Calculations on SrAg2Sn2 (P4/nmm) with HSEsol yield a theoretical bandgap energy of 0.0 eV. With DFT-PBEsol, we obtain for LaPdIn₂Si (#107) a ΔH_f of -0.7 eV/atom. Calculations on C₃H₉ClSi (#11) (under an applied pressure of 1 GPa) with BLYP+D3 (remark: doubtful) yield a directionally averaged hole effective mass (harmonic mean) of 1.892 m₀. With AM05, we obtain for BaAu₂AlSn (#129) (under an applied pressure of 1.5 GPa) a DOS near E_F (about ±0.2 eV) of 0.561 states/eV per atom. With SG4, we obtain for Mo3Al2C (P4132) (+1.6% uniaxial strain along [111]) a DOS near E_F (about ±0.4 eV) of 0.678 states/eV per atom. Calculations on CoNiAg14 (Cmmm) with MN15-L yield a net magnetization of 0.1 μB/atom. With HSE06+D3, we obtain for C₄H₁₂Si (#62) a theoretical bandgap energy of 7.2 eV. Calculations on ZrTaNi2Si4 (P4mm) with DFT-r2SCAN yield a density of 7.237 g/cm3, an average nearest-neighbour interatomic distance of 2.459 Å, a cell length a of 3.600 Å, a lattice parameter c of 8.887 Å and a mean distance between the tantalum site and the 12 closest atoms of 2.755 Å. Calculations on Zr₈Co₂N (#12) (ε_[010] = +1.2%, uniaxial) with vdW-DF (remark: doubtful: the average over energy may be far from the value at the Fermi level itself, and can even change the other way) yield a DOS near E_F (about ±0.4 eV) of 0.955 states/eV per atom. Calculations on La₄OsRhFe₂Si₈ (#8) (+1.5% equibiaxial strain in (001), other strain components zero) with DFT-r2SCAN yield a DOS near E_F (about ±0.4 eV) of 0.465 states/eV per atom, a strain energy E_s of 7.649 meV/atom and an average in-plane stress (tensile positive) of 4.336 GPa. Calculations on Pd₂Pt₆In (#44) (+2.25% equibiaxial strain in (100), other strain components zero) with DFT-HSE06 yield a DOS near E_F (about ±0.2 eV) of 0.747 states/eV per atom, a strain energy E_s of 20.86 meV/atom and an average in-plane stress (tensile positive) of 8.994 GPa. With DFT-r2SCAN, we obtain for Rb₂Na₂Pb₄SbAs₃ (#8) (biaxially strained by +1% in the (001) plane) (remark: doubtful) a conduction-band effective mass of 0.27 m₀. With PBEsol+SOC, we obtain for Fe₃Ge (#221) a DOS near E_F (about ±0.2 eV) of 0.773 states/eV per atom, a largest local spin magnetic moment μ_spin of 2.106 μ_B and a highest atom-resolved orbital moment m_L in absolute value of 0.059 μ_B. Experiment gives it an ordered moment of 2.2 μB (for Fe, magnetization and Mossbauer spectroscopy). With DFT-PBEsol, we obtain for ZrVN₂ (#156) a volume of 10 Å^3/atom. With DFT-r2SCAN, we obtain for FeCo3Ge (Cmcm) a net magnetization of 1.5 μB/atom. Calculations on Cu6Sn (R-3m) (+2.25% biaxial strain in the (10-10) plane) with DFT-HSE06 yield a DOS near E_F (about ±0.2 eV) of 0.224 states/eV per atom. Calculations on Lu2In2SeS5 (Cm) with optPBE-vdW yield a conduction-band effective mass of 0.19 m₀. With DFT-r2SCAN, we obtain for Sr₄CuAuSb₂ (#123) (at the lattice parameters of Sr₄CuAuBi₂) a stiffness matrix element C33 of 76.27 GPa, a stiffness matrix element C44 of 16.14 GPa, a ν (Hill average) of 0.238, a longitudinal acoustic velocity (polycrystalline average) of 3.331 km s⁻¹, a transverse elastic wave velocity in the polycrystal of 1.953 km s⁻¹ and a Debye temperature from elastic wave velocities of 204.2 K. Calculations on WB₂ (#166) with DFT-r2SCAN yield a stiffness matrix element C33 of 948.7 GPa, a stiffness matrix element C44 of 301.0 GPa, a ν (Hill average) of 0.182, a longitudinal acoustic velocity (polycrystalline average) of 7.483 km s⁻¹, a transverse elastic wave velocity in the polycrystal of 4.666 km s⁻¹ and a Debye temperature from elastic wave velocities of 721.7 K. Calculations on H₃PO₄ (#8) (under an applied pressure of 2 GPa) with r2SCAN+D4 yield a conduction-band effective mass of 0.49 m₀. Calculations on In4GaN4Sb (R3m) (on the lattice of In4AlN4Sb) with TASK yield a theoretical bandgap energy of 0.0 eV. With DFT-PBEsol, we obtain for Pd₈Ni₃Pt (#1) (ε_[100] = -1.6%, uniaxial) a volume of 14 Å^3/atom. With SG4, we obtain for Ga4Al2As3Bi3 (P3m1) a stiffness matrix element C44 of 22.40 GPa, a ν (Hill average) of 0.305, a longitudinal acoustic velocity (polycrystalline average) of 3.736 km s⁻¹, a transverse elastic wave velocity in the polycrystal of 1.979 km s⁻¹ and a Debye temperature from elastic wave velocities of 219.7 K. Calculations on AuAg₂S₂ (#139) with DFT (LDA) yield a theoretical bandgap energy of 0.0 eV. With DFT-r2SCAN, we obtain for Y₂FeCoGe₄ (#5) (Amm2 atomic arrangement) a cell length a of 4.147 Å, a b lattice parameter of 16.48 Å, a lattice parameter c of 4.135 Å, a density of 6.855 g/cm3 and an average nearest-neighbour interatomic distance of 2.483 Å. Calculations on Na2PdCl6 (R-3) with rev-vdW-DF2 yield a volume of 23 Å^3/atom. Calculations on Hf₂Mn₂N (#65) (at the lattice parameters of Hf₂Ti₂N) with DFT-HSE06 yield a theoretical bandgap energy of 0.0 eV. With PET-OMat-S (machine-learned potential), we obtain for La₃FeIn (#221) a min. optical phonon freq. at Γ (imag. as negative) of -125.4 cm^-1. With DFT-PBEsol, we obtain for In6NP3As2 (Pm) a volume of 24 Å^3/atom. Calculations on C₂Cl₄N₃As (#63) with rVV10 yield a compression modulus of 14 GPa. Calculations on Ag₂HfSO₆ (#225) (under an applied pressure of 2.5 GPa) with DFT-r2SCAN (remark: doubtful) yield a directionally averaged hole effective mass (harmonic mean) of 3.508 m₀. Calculations on Mg₄IrPtAl₂ (#187) with HSEsol yield a DOS near E_F (about ±0.2 eV) of 0.331 states/eV per atom.